* Cd3SSe2 (Immm, No. 71): HSE06 calculated band gap 0.42 eV
* K2GaH5 (P4/mmm, No. 123), in the K2AlH5 lattice: N12 calculated band gap 1.35 eV
* HfZrGe2O8 (Cmmm, No. 65): HSE06 calculated band gap 3.22 eV
* BeZnSe2 (Pna21, No. 33), pressurized to 3 GPa: B1WC calculated band gap 3.75 eV
* ordered CaS0.5Se0.5 (R-3m, No. 166), -1.5% isotropic strain within the (0001) plane: rSCAN calculated band gap 2.41 eV
* Hf3TaCN3 (P4/mmm, No. 123): r2SCAN+D3(BJ)-ATM+SOC calculated band gap 0.00 eV
* MnZnSn (P4/nmm, No. 129), in the MnZnGe lattice: HISS calculated band gap 0.00 eV
* Rb2HgGeSe4 (I-42m, No. 121), -1.5% isotropic strain within the (100) plane: M06-SX calculated band gap 2.74 eV
* PtSSe (R-3m, No. 166), shear strain of +1.8% between the [1-100] and [0001] directions: sX-LDA (remark: doubtful: the gap is so narrow that the bands may be crossed or inverted) calculated band gap 0.13 eV
* Na3Ba2CaP2As (Amm2), on the lattice of Na3Ba2CaP2Sb: HSE06 calculated band gap 1.77 eV
* MoS2 (P63mc, No. 186): HISS+SOC calculated band gap 0.00 eV
* Ba2Sr2Ti2Te3Se5 (P1): evGW0@r2SCAN calculated band gap 3.19 eV
* vacancy-ordered double perovskite Cs2TeCl6: HSE06 calculated band gap 3.41 eV; vs observed: optical gap 3.15 eV (powder, 300 K, UV-vis absorption)
* LiInTe2 (P-3m1, No. 164), uniaxially strained by +1.5% along [11-20]: HSE06 calculated band gap 0.72 eV; vs observed: unstrained LiInTe2 (chalcopyrite, I-42d): band gap 1.46 eV
* Mg2SiO4 (Cmc21, No. 36), +1.2% isotropic strain within the (001) plane: HSE12 calculated band gap 7.10 eV; vs observed: unstrained Mg2SiO4 (forsterite, Pnma): band gap 8.7 eV (300 K, normal-incidence specular reflectance)
* RbMg4Sb3 (P4/mmm, No. 123), pressurized to 8 GPa: r²SCAN calculated band gap 0.58 eV
* alpha-MgSO4: r²SCAN calculated band gap 6.52 eV
* Na2HgTe (Fm-3m, No. 225): HSE06 calculated band gap 1.20 eV
* CdHg2Zn2O5 (R3m): HSE06 calculated band gap 0.46 eV
* 1T-PtTe2: HSE12 calculated band gap 0.00 eV; vs observed: PtTe2 (1T monolayer, P-3m1): band gap 0.51 eV (monolayer, film, scanning tunneling spectroscopy)
* Ba4AsSe2I (P2/m, No. 10): HSE06 calculated band gap 0.99 eV
* SrGe3Si (I4mm, No. 107): r²SCAN calculated band gap 0.00 eV
* ordered Sc0.5In0.5N (R3m, No. 160), under biaxial strain of -1.5% in the (0001) plane, other dimensions fixed: LMBJ calculated band gap 2.42 eV
* tetragonal KN3, uniaxially strained by -1% along [100]: LDA calculated band gap 3.95 eV
* TiPdZnIn (F-43m, No. 216): LDA calculated band gap 0.00 eV
* Zn3SSe2 (I-4m2, No. 119), +1.6% isotropic strain within the (001) plane: GW (G0W0@r2SCAN) calculated band gap 2.71 eV
* Y2HfP3 (P-3m1, No. 164): BEEF-vdW calculated band gap 0.00 eV
* zircon-type YAsO4 (I41/amd, No. 141): GW (G0W0@r2SCAN) calculated band gap 6.85 eV
* 2H-MoTe2, shear strain of +3.6% between the [11-20] and [0001] directions: r2SCAN+rVV10 calculated band gap 0.86 eV; vs observed: MoTe2 (P63/mmc): band gap 0.85 eV (ionic gate spectroscopy)
* CsNaLi4AsP (Pmm2): DD-RSH-CAM calculated band gap 1.28 eV
* InGa3Sb2As2 (R3m, No. 160): HSEsol calculated band gap 0.00 eV
* gamma-TeO2, uniaxially strained by -1.2% along [100]: revPBE0 calculated band gap 4.99 eV; vs observed: unstrained TeO2 (α, P41212): optical gap 3.75 eV